BaCaGa4O8 (Imm2): theory against experiment

Volume. Experiment gives 14.01 Å³/atom (293 K, diffraction). Calculations give 13.81 Å³/atom with PBEsol, 14.04 Å³/atom with HSE06, 13.75 Å³/atom with r²SCAN+rVV10, 13.6 Å³/atom with HSEsol, 13.86 Å³/atom with PET-OMAD-S (machine-learned potential), 13.94 Å³/atom with r2SCAN and 14.45 Å³/atom with PBE.